Computed values

Q: What does LDA give for YVAs4 (Pmn21)?
A: The a is 3.536 Å, the b-axis lattice constant is 7.074 Å, the lattice constant c is 8.560 Å, the mass per unit volume is 6.817 g/cc, the mean nearest-neighbour (NN) spacing is 2.606 Å and the minimum distance between any two atoms is 2.521 Å.

Q: What does rVV10 give for a two-dimensional (2D) nanosheet of VCr₂Se₂Te₄ (C2/m, no. 12) (2 layers thick)?
A: The computed band-gap energy is 0.00 eV.

Task: estimate the PBE+D3(BJ) result for a two-dimensional (2D) nanosheet of CuSnO₂ (P4mm, no. 99) (3 layers thick).
Answer: energy of cleavage 0.40 J/m^2

Q: What does r2SCAN give for a neutral silicon antisite on the germanium site (SiGe) (site 8 of 11) in Ge₁₁Si (P3m1, no. 156) (Si-rich case, periodic cell with 48 atoms) (remark: doubtful: it includes the strain energy of another functional's geometry)?
A: The ΔE_f is 0.14 eV.

Q: What does PBE give for Ni₂Cu₃ (001) (C2/m, no. 12) (8.0 Å slab)?
A: The work function Φ is 4.47 eV.

Q: What does PBE give for tin substituting for boron (SnB) in In₂BAs₃ (P3m1, no. 156) ((0001) biaxial strain ε_∥ = +3% (ordered-cell indexing), 1 of 4 sublattice sites) (remark: doubtful: the cells may differ in a second way, such as a distortion that only some of them made, so their differences needn't come from the stated change)?
A: The density of states within about 0.4 eV of the Fermi energy is 0.126 states/eV per atom.

Q: What does RPBE give for L12 ZnPt3 (Pm-3m)?
A: The computed band-gap energy is 0.00 eV.

Task: estimate the PBE result for ScTe₂Sb₃Se (112̄0) (R3m, no. 160) (6.2 Å slab).
Answer: surface energy γ 0.11 J/m^2

Task: estimate the PBEsol result for CoNiTi₂O₆ (R3, no. 146).
Answer: formation enthalpy -2.10 eV per atom

Task: estimate the PBEsol result for a (010) film of FeCoNi (about 9 Å thick (on the ordered crystal's own axes), with Mn for the outermost Fe).
Answer: density of states within about 0.2 eV of the Fermi energy 1.200 states/eV per atom, DOS spin polarization near E_F -52.31 % and largest local spin magnetic moment μ_spin 3.182 Bohr magnetons

Task: estimate the PBEsol result for Ge substituting for As (site 6 of 6) in In3Ga2AlAs6 (P3m1) (1 in 18).
Answer: computed electronic gap between occupied and empty levels 0.000 eV

Task: estimate the revPBE+D3 result for ordered Cd₀.₂₅Hg₀.₇₅I₂ (Pmm2, no. 25) (remark: doubtful: it includes the strain energy of another functional's geometry).
Answer: formation enthalpy -0.56 eV per atom

Task: estimate the PBEsol result for indium substituting for silicon (InSi) (next to 8 Mo and 2 Si) in tetragonal Mo₅Si₃ (16.7% In-doped).
Answer: density of states within about 0.4 eV of the Fermi energy 0.592 states/eV per atom

Q: What does PBEsol give for the (10-10) surface of AuCuSb2 (P-3m1) (7.4 Å film)?
A: The density of states within about 0.2 eV of the Fermi energy is 0.278 states/eV per atom.

Task: estimate the r2SCAN result for a neutral silicon antisite on the ruthenium site (SiRu) in RuNiGeSi (P2₁, no. 4) (32 atoms per supercell, pure elements as reference).
Answer: ΔE_f 3.63 eV

Q: What does HSE06+D3(BJ)-ATM give for Ruddlesden–Popper LiLaTiO₄ (100) (3.8 Å slab)?
A: The VBM depth below vacuum is 6.78 eV.

Task: estimate the PBEsol result for a neutral P-on-As antisite (site 1 of 2) in Al5P2As3 (Imm2) (30-atom cell).
Answer: mean radial shift ⟨Δr⟩ of the defect's first neighbours (negative if inward) -0.063 Å and largest displacement of a host atom 0.064 Å

Task: estimate the PET-OMAD-S (machine-learned potential) result for a neutral tellurium interstitial (Teᵢ) in ordered HfS₀.₅Se₀.₅Te (Cm, no. 8) (36 atoms per supercell, pure elements as reference) (remark: doubtful: it includes the strain energy of another functional's geometry).
Answer: ΔE_f 1.97 eV

Task: estimate the PBEsol result for C substituting for N in Ta2NbN3 (P-6) (1 in 18) (remark: doubtful: it includes the strain energy of another functional's geometry).
Answer: substitution energy E_sub 2.04 eV

Task: estimate the MACE-MPA-0 (machine-learned potential) result for indium substituting for silicon (InSi) (site 6 of 13) in ordered Ge₀.₁₈₇₅Si₀.₈₁₂₅ (Cm, no. 8) (1 in every 26 substituted).
Answer: substitution energy E_sub 1.12 eV

Q: What does PBE give for HfSiC₂ (112̄0) (P3m1, no. 156) (5.0 Å slab)?
A: The work function Φ is 3.59 eV.

Q: What does r2SCAN give for VSnS₄ (P2/m, no. 10) (remark: not the ground state)?
A: The density of states within about 0.4 eV of the Fermi energy is 0.429 states/eV per atom and the largest local spin magnetic moment μ_spin is 1.084 Bohr magnetons.

Q: What does PBE give for rock-salt AlN (001) (6.1 Å slab) (remark: doubtful: it includes the strain energy of another functional's geometry)?
A: The surface energy γ is 1.24 J/m^2.

Q: What does PBEsol give for zinc-blende GaP (110) (F4̄3m, no. 216) (7.8 Å slab)?
A: The electron affinity (EA) is 4.24 eV.
In the lab, it shows an electron affinity of 3.74 eV ((110) face, photoemission ionisation energy less the band gap).

Task: estimate the PBE result for A-type La₂O₃.
Answer: atomic volume 16.8 Å^3/atom
In experiments on La2O3 (Ia-3), the volume is 18.62 Å³/atom (diffraction).

Task: estimate the revTPSS result for TiPdGe (P6̄2m, no. 189).
Answer: density of states within about 0.4 eV of the Fermi energy 0.604 states/eV per atom

Q: What does PET-MAD-S 1.6 (machine-learned potential) give for MgGeN₂ (112̄0) (P3m1, no. 156) (4.8 Å slab)?
A: The surface energy γ is 1.45 J/m^2.

Task: estimate the LDA result for Cu₃TaSe₃S (R3m, no. 160) (remark: doubtful: it includes the strain energy of another functional's geometry).
Answer: Cu₃TaS₄–Cu₃TaSe₄ mixing energy (P4̄3m endmembers as reference) -3.595 meV atom⁻¹

Q: What does HSE06 give for a (100) surface slab of SiO₂ (approx. thickness 8 Å, Se instead of the outermost O)?
A: The computed band-gap energy is 4.61 eV.

Task: estimate the MACE-MPA-0 (machine-learned potential) result for CoPtCu (112̄0) (P3m1, no. 156) (4.0 Å slab).
Answer: surface energy γ 1.86 J/m^2

Task: estimate the HSE06@PBE result for MgSiP₂ (010) (Pna2₁, no. 33) (12.1 Å slab).
Answer: computed E_g^dir 2.541 eV
In the lab, bulk MgSiP2 (I-42d) shows a band gap of 2.2 eV.

Q: What does PBEsol give for NiAl₃ (112̄0) (R3̄m, no. 166) (8.4 Å slab)?
A: The mean nearest-neighbour (NN) spacing is 2.476 Å, the vertical distance between the film's topmost and bottommost nuclei is 7.068 Å and the minimum distance between any two atoms is 2.304 Å.